Calculated properties

| compound | symmetry | case | theory | remark | result | observed |
|---|---|---|---|---|---|---|
| tetragonal HgZnAl6 | P4/mmm | +2.4% biaxial strain in the (110) plane | r²SCAN | - | volume 17 Å³/atom | - |
| monoclinic Si5C3 | Pm | +2% uniaxial strain along [100], other dimensions held | AM05 | - | density of states within about 0.2 eV of the Fermi level 0.141 states/eV per atom | - |
| TiMo3Al2C2 | P3m1 | -1% uniaxial strain along [0001] | PBEsol | - | volume 13 Å³/atom | - |
| rhombohedral Bi2Te2Se | R-3m | -3% biaxial strain in the (0001) plane | PBE+D3(BJ) | - | energy relative to the unstrained cell 13.33 meV/atom; mean in-plane stress, positive in tension -2.307 GPa | - |
| CrWN2 | Pmm2 | +1% uniaxial strain along [010] | PW91 | - | density of states within about 0.2 eV of the Fermi level 0.632 states/eV per atom; mean Fermi velocity 3.351 10⁵ m/s | - |
| monoclinic cobalt monogermanide | - | +1.5% shear strain between [010] and [100] | PBE | - | density of states within about 0.2 eV of the Fermi level 0.592 states/eV per atom; energy relative to the unstrained cell 0.911 meV/atom; shear stress 1.434 GPa | - |
| In4AlP5 | R3m | - | SevenNet-l3i5 (machine-learned potential) | - | formation energy -0.3 eV/atom | - |
| monoclinic PtNi3GeSi3 | Pm | +1.5% biaxial strain in the (001) plane | PBEsol | - | density of states within about 0.2 eV of the Fermi level 0.269 states/eV per atom; energy relative to the unstrained cell 4.753 meV/atom; mean in-plane stress, positive in tension 3.793 GPa | - |
| monoclinic Ge4SSe3 | Pm | - | rev-vdW-DF2 | - | lattice constant a 4.390 Å; lattice constant b 3.838 Å; lattice constant c 10.91 Å; density 5.056 g/cm³; mean distance to the nearest neighbour 2.541 Å; β of the conventional cell 90.31 ° | - |
| CdNiTiTe4 | - | sheet, +1.5% biaxial strain in its plane | PBEsol | - | density of states within about 0.2 eV of the Fermi level 0.863 states/eV per atom; largest spin moment on one atom 0.010 μB | - |
| tetragonal MoSn2 | I4/mmm | - | MACE-MPA-0 (machine-learned potential) | without LO-TO splitting | highest zone-center phonon 136 cm-1 | - |
| monoclinic MnPt2CoB2 | Cm | +3.6% biaxial strain in the (001) plane | PBEsol | - | magnetic moment 0.7 μB/atom | - |
| tetragonal PbZnSnSe4 | I-4 | - | WC | - | calculated smallest direct gap 1.169 eV | - |
| trigonal CSi5 | P3m1 | - | GFN1-xTB (tight binding) | - | bulk modulus 92 GPa | - |
| rhombohedral Co3PtSi4 | R3 | - | GFN1-xTB (tight binding) | - | bulk modulus 146 GPa | - |
| Sr2TiFeO6 | P4/mmm | - | WC | - | density of states within about 0.2 eV of the Fermi level 0.168 states/eV per atom; spin polarisation near the Fermi level -48.05 %; largest spin moment on one atom 2.713 μB | - |
| rhombohedral Li2TaNbS6 | R3 | - | PBE | doubtful: the cell is unstable against strain in DFT | elastic constant C11 81.85 GPa; elastic constant C12 33.60 GPa; elastic constant C13 30.04 GPa; elastic constant C33 84.26 GPa; elastic constant C44 -7.05 GPa | - |
| Ca3GaN3 | P4/mmm | - | MACE-MPA-0 (machine-learned potential) | - | volume 16 Å³/atom | - |
| rhombohedral InGa3AlP5 | R3m | - | LAK | doubtful: it includes the strain energy of another functional's geometry | formation energy -0.6 eV/atom | - |
| rhombohedral Mn3FeSi4 | R3 | +4.5% shear strain between [1-100] and [11-20] | PBEsol | - | mean distance to the nearest neighbour 2.258 Å; shortest distance from Si to its first shell of neighbours 2.234 Å; longest distance from Si to its first shell of neighbours 2.831 Å | - |
| trigonal GeSi4C4Sn | P3m1 | at 6 GPa | GFN1-xTB (tight binding) | - | density of states within about 0.2 eV of the Fermi level 0.221 states/eV per atom | - |
| trigonal Bi3Te2S | P-3m1 | -0.8% biaxial strain in the (0001) plane | PBE+D3(BJ) | - | energy relative to the unstrained cell 0.893 meV/atom; mean in-plane stress, positive in tension -0.571 GPa | - |
| SnSiO4 | P21 | at 1.5 GPa | PBE | - | calculated band gap 2.4 eV | - |
| anatase TiO2 | I41/amd | +1.5% biaxial strain in the (100) plane | r²SCAN | - | volume 12 Å³/atom | unstrained TiO2 (I41/amd): volume 11.35 Å³/atom (298 K, diffraction) |
| tetragonal LiBiO2 | P4mm | - | GW (G0W0 from PBE) | - | calculated band gap 2.2 eV | - |
| RuVNi2Si8 | P4/mmm | - | PBE | - | volume 14 Å³/atom | - |
| trigonal Cd4HgS5 | P3m1 | - | PBEsol | - | formation energy -0.5 eV/atom | - |
| trigonal Sn2Ge5C | P3m1 | - | MS2 | - | density of states within about 0.2 eV of the Fermi level 0.083 states/eV per atom | - |
| monoclinic TaNb7P8 | P2/m | - | PBE | doubtful: it includes the strain energy of another functional's geometry | formation energy -0.6 eV/atom | - |
| trigonal Ga2AlN3 | P3m1 | +1.5% uniaxial strain along [11-20] | GW (G0W0 from PBEsol) | - | calculated band gap 3.7 eV | Ga2AlN3 (alloy, P63mc): band gap 4.09 eV (film, photoluminescence peak) |
| In2Al2AsSb3 | Pmm2 | -1.6% biaxial strain in the (100) plane | PBEsol | - | volume 30 Å³/atom | - |
| orthorhombic LiPb | Amm2 | - | PBEsol | - | lattice constant a 4.684 Å; lattice constant b 3.401 Å; lattice constant c 5.748 Å; density 7.767 g/cm³; mean distance to the nearest neighbour 3.040 Å | - |